MgHg3Te4 in P-43m was studied in r²SCAN+rVV10, where its mean atomic volume equals 34.4 Å^3/atom. tetragonal Ba5 O12 Sr1 Te2 in I4_1/a was studied in r²SCAN+rVV10, where its mean atomic volume equals 16.0 Å^3/atom. orthorhombic Ge1 Hf1 Se3 in Pnma was studied in r²SCAN+rVV10, where its mean atomic volume equals 26.0 Å^3/atom. Within r2SCAN meta-GGA, spinel ZnIn2O4 is found to have a mean atomic volume of 12.7 Å^3/atom. rhombohedral In1 Te2 Y1 in R-3m was studied in r2SCAN meta-GGA, where its mean atomic volume equals 34.1 Å^3/atom. Within r2SCAN meta-GGA, trigonal Mo1 N5 Nb1 Si2 in P3m1 is found to have a mean atomic volume of 10.6 Å^3/atom. Within HSE06 hybrid DFT, tetragonal Be5 C1 N2 in I-4m2 is found to have a mean atomic volume of 6.8 Å^3/atom. Within r2SCAN meta-GGA, tetragonal Al4 Na1 Si4 Y1 in P4/mmm (spin-paired calculation) is found to have a mean atomic volume of 18.2 Å^3/atom. Within vdW-DF-cx, NiAs-type RhTe is found to have a mean atomic volume of 19.7 Å^3/atom. Experiment gives it a volume of 19.51 Å³/atom (diffraction). hexagonal I1 K2 Na1 Te2 in P6_3/mmc was studied in r²SCAN+rVV10, where its mean atomic volume equals 39.3 Å^3/atom. Within r2SCAN meta-GGA, tetragonal Li1 Sc3 Se4 in I4/mmm is found to have a mean atomic volume of 20.2 Å^3/atom. NbTc2N2 in R-3m was studied in vdW-DF-cx, where its mean atomic volume equals 10.9 Å^3/atom.